Calculated properties

Formula, Symmetry, Case, Method, Remark, Result, measured
Sr2MnSnO6, I4/m, +1.2% biaxial strain in the (001) plane, DFT (PBEsol), -, volume 12.2 Å³ per atom, -
Al4 Ni1 Pd1 Ru4, Amm2, -1% [001] uniaxial strain, DFT (r2SCAN), -, average DOS within approximately ±0.2 eV of the Fermi level 0.995 states/eV per atom; energy difference ΔE with respect to the unstrained lattice 0.576 meV atom⁻¹; uniaxial stress σ (positive in tension) -1.469 GPa, -
Mn1 Nb2 Ru1, Fm-3m, -, HSE12, -, average band velocity magnitude at EF 5.708 10⁵ m/s; Hill shear modulus 119.0 GPa; Hill Young's modulus EH 308.4 GPa; c11 435.1 GPa; c12 160.5 GPa; c44 108.1 GPa, -
barium orthosilicate (Ba₂SiO₄), I4/mmm, -, LAK, -, volume 14.4 Å³ per atom, Ba2SiO4 (Pnma): volume 15.84 Å³/atom (diffraction)
defect chalcopyrite manganese thiogallate, -, +3% biaxial strain parallel to (001), hybrid DFT (HSE06), -, highest spin moment of any atom 4.519 Bohr magnetons; energy difference ΔE with respect to the unstrained lattice 5.815 meV atom⁻¹; ⟨σ∥⟩ (tension positive) 1.361 GPa, -
P2 Pd2 Y1, P4/mmm, -, PET-OMat-S (machine-learned potential), -, Hill shear modulus 32.29 GPa; Hill Young's modulus EH 88.88 GPa; c11 174.7 GPa; c12 70.94 GPa; c13 98.45 GPa; c33 206.1 GPa, -
Y2AlSi2, Immm, -1% biaxial strain in the (001) plane, PET-OMAD-S (machine-learned potential), without LO-TO splitting, ω_max(Γ) 399 cm-1, -
Al1 In2 N4 Sc1, R-3m, +2.4% biaxial strain parallel to (0001), vdW-DF-cx, -, volume 11.8 Å³ per atom, -
Al2 As3 In3 P2, R3m, -, hybrid DFT (HSE06), -, computed VBM–CBM gap 1.38 eV, -
Br6 K2 Th1, P-31m, -, HSE06+D3(BJ), -, computed lowest direct band-gap energy E_dir 5.601 eV, -
cadmium aluminum selenide (CdAl₂Se₄), Cccm, -, hybrid DFT (HSE06), -, computed VBM–CBM gap 0.83 eV, "CdAl2Se4 (I-4): band gap 3.08 eV (13 K, optical energy gap)"
CaCuTeF, P4/nmm, -, LAK, -, formation energy -2.05 eV atom⁻¹, -